Computed values

We ran MACE-MPA-0+D3(BJ) (machine-learned potential) on rhombohedral SrTe2O6 in R3 and found that its ΔH_f is -1.7 eV per atom. We ran DFT (PBEsol) on orthorhombic MgTi2Pt2 in Immm (fixed MgSc2Pt2 cell) and found that its calculated energy band gap is 0.0 eV. We ran DFT (PBEsol) on MgAgSn in P63/mmc and found that its V/N is 21 Å³ per atom. We ran r²SCAN+D3(BJ) on orthorhombic Ga3AlPAs3 in Pmm2 (+1.5% [010] uniaxial strain) and found that its direction-averaged optical dielectric constant is 10.22 and its long-wavelength index of refraction (isotropic average) is 3.197. We ran HSE06 hybrid DFT on cubic LuNi4Au in F-43m and found that its ΔH_f is -0.3 eV per atom. We ran r2SCAN meta-GGA on tetragonal Zn2Pb3Te5 in I-4m2 and found that its min. optical phonon freq. at Γ (imag. as negative) is -26.24 cm⁻¹. When monoclinic Cs3LaSc2S6 in Cm is calculated with HSE06 hybrid DFT, the calculated energy band gap is 3.1 eV. When orthorhombic CdHg4S2Se3 in Imm2 is calculated with DFT (PBEsol), the min. optical phonon freq. at Γ (imag. as negative) is 18.69 cm⁻¹. We ran SOGGA11 on monoclinic LaBi2Sb in C2/m and found that its V/N is 30 Å³ per atom. We ran DFT (PBEsol) on monoclinic Ca2CrSbO6 in C2/m and found that its transverse wave speed c_T in a polycrystalline solid is 3.953 km/s and its Θ_D (elastic) is 583.4 K. We ran HSE06 hybrid DFT on AgGaSe2 in P-4m2 (on the lattice of AgAlSe2) and found that its calculated direct band gap is 0.970 eV. As measured, unstrained AgGaSe2 (I-42d) has a band gap of 1.8 eV (powder, optical band gap). When BiAsO4 in Pbcn is calculated with r2SCAN meta-GGA (remark: doubtful), the directionally averaged hole effective mass (harmonic mean) is 0.901 mₑ. We ran DFT (PBEsol) on monoclinic Sr2HgO2Cl2 in C2/m and found that its CBM effective mass is 0.55 mₑ. We ran r2SCAN meta-GGA on CaGe in Cmcm (-1.5% biaxial strain in the (001) plane) (remark: without LO-TO splitting) and found that its maximum zone-center phonon frequency (no LO-TO splitting) is 233 cm⁻¹. When rhombohedral Rb2KAu3Sb2 in R-3m (2 GPa) is calculated with HSE06 hybrid DFT, the calculated energy band gap is 1.5 eV. We ran BEEF-vdW on tetragonal Ag5Y in P4/mmm and found that its electronic density of states near the Fermi level (within about 0.2 eV) is 0.423 states/eV per atom. When orthorhombic ordered Cd0.5Hg0.5Te in Pmn21 is calculated with r²SCAN+D3(BJ), the calculated direct band gap is 0.308 eV. We ran SevenNet-0 (machine-learned potential) on tetragonal AgMg2GaS4 in I-42m and found that its bulk modulus B is 54 GPa. We ran r2SCAN meta-GGA on rhombohedral LaCuO3 (+2.4% [11-20] uniaxial strain) and found that its V/N is 12 Å³ per atom. When unstrained LaCuO3 (R-3c) is measured, the volume is 11.54 Å³/atom (diffraction). We ran HSE03 on TiTaP in Pmmn and found that its calculated energy band gap is 0.0 eV. We ran MACE-MPA-0 (machine-learned potential) on rhombohedral TiNb2AlC3 in R3m (remark: doubtful: the cell is unstable against strain in DFT) and found that its elastic stiffness c44 is 26.23 GPa, its VRH Poisson's ratio is 0.373, its speed of sound (longitudinal, polycrystalline) is 6.522 km/s, its transverse wave speed c_T in a polycrystalline solid is 2.938 km/s and its Θ_D (elastic) is 432.9 K. When tetragonal Fe3CoS4 in I-42m is calculated with GAM, the electronic density of states near the Fermi level (within about 0.4 eV) is 0.438 states/eV per atom. We ran SG4 on tetragonal TaVCu6Zn4 in I4/mmm and found that its V/N is 13 Å³ per atom. When tetragonal LaOsSi3 in I4mm is calculated with MACE-MPA-0 (machine-learned potential), the ΔH_f is -0.7 eV per atom.